crystal & space group & system & method & remark & result & experimental value \\
\hline
ScHfP$_2$ & R$\bar{3}$m & - & MACE-MPA-0 (machine-learned potential) & without LO-TO splitting & highest phonon wavenumber at q = 0 (without LO–TO splitting) 350 1/cm & - \\
Ti$_2$Al$_2$C$_3$ & C2/m & - & MACE-MPA-0 (machine-learned potential) & - & compression modulus 152 GPa & - \\
In$_5$GaP$_6$ & P3m1 & - & GFN1-xTB (tight binding) & - & cell volume per atom 26 A^3/atom & - \\
MgCu2GeTe4 & Fmm2 & - & PBEsol & - & cell volume per atom 28 A^3/atom & - \\
Ag$_7$Pb$_3$ & C2/m & P = 2.5 GPa & r2SCAN+SOC & - & DOS within ~0.2 eV of E$_F$ 0.298 states/eV per atom & - \\
VRh & P4/mmm & P = 12 GPa & PET-OMAD-S (machine-learned potential) & - & cell volume per atom 13 A^3/atom & VRh (P4/mmm) at ambient pressure: volume 13.58 Å³/atom (diffraction) \\
Ca$_3$PbSe$_4$ & P4/mmm & - & HSE06 & - & theoretical E$_g$^dir 1.611 eV & - \\
Ge$_2$Si$_3$ & Imma & - & r2SCAN0 & - & theoretical E$_g$^dir 1.754 eV & - \\
Ag$_2$CdSnSe$_3$Te & Amm2 & - & HSE06 & doubtful: it includes the strain energy of another functional's geometry & energy relative to the Cm ordering 40.91 meV/atom & - \\
ZnOsPd6 & P4/mmm & - & HSE06 & doubtful: it includes the strain energy of another functional's geometry & formation enthalpy -0.1 eV atom⁻¹ & - \\
NiCu6Zn & P4/mmm & -1.5% biaxial strain in the (001) plane & r2SCAN & - & unit-cell edge length a 5.009 Å; c lattice constant 3.647 Å; theoretical density 9.170 g cm⁻³; average nearest-neighbor distance ⟨d$_{NN}$⟩ 2.488 Å; shortest Ni–X distance (X in the first shell) 2.504 Å; distance from nickel to the furthest atom in its first coordination sphere 2.526 Å & - \\
Fe$_5$Co$_2$Ni & F222 & - & PBEsol & - & unit-cell edge length a 4.874 Å; lattice parameter b 7.246 Å; c lattice constant 9.921 Å; theoretical density 8.641 g cm⁻³; average nearest-neighbor distance ⟨d$_{NN}$⟩ 2.437 Å & - \\
Nb$_5$Cu$_3$ & P4/mmm & - & PBEsol & - & theoretical E$_{gap}$ 0.0 eV & - \\
C6H8N3S5Re & P-1 & - & rVV10 & - & wavenumber of the lowest-lying optical phonon at the Brillouin zone centre (negative if imaginary) 31.14 1/cm & - \\
Y$_3$LuSc$_2$O$_9$ & P3m1 & same cell size and shape as La$_3$LuSc$_2$O$_9$ & DD-PBE0 & - & theoretical E$_{gap}$ 5.0 eV & - \\
Mg$_2$SnSi$_2$O$_8$ & C2/m & same cell size and shape as Mg$_2$SnGe$_2$O$_8$ & HSE06 & - & average nearest-neighbor distance ⟨d$_{NN}$⟩ 1.889 Å; average distance from the Si site to its 6 nearest neighbors 1.851 Å & - \\